Crystal & Space group & Case & Theory & Average volume per atom [Å^3/atom] & observed \\
\hline
4H-zinc sulfide & - & initial structure: P63mc, variant 1 & Stillinger-Weber (force field) & 20 & volume 19.81 Å³/atom (4-layer polytype, diffraction) \\
Ti2NBr & P-6m2 & +1% biaxial strain in the (0001) plane & GGA-PBE & 14 & - \\
aluminum phosphate (AlPO$_4$) & I$\bar{4}$ & - & PET-OMAD-S (machine-learned potential) & 16 & volume 12.94 Å³/atom (diffraction) \\
Ag$_3$AuMg$_4$ & Im$\bar{3}$m & (001) plane strained biaxially by -1.5% & MACE-MPA-0 (machine-learned potential) & 18 & - \\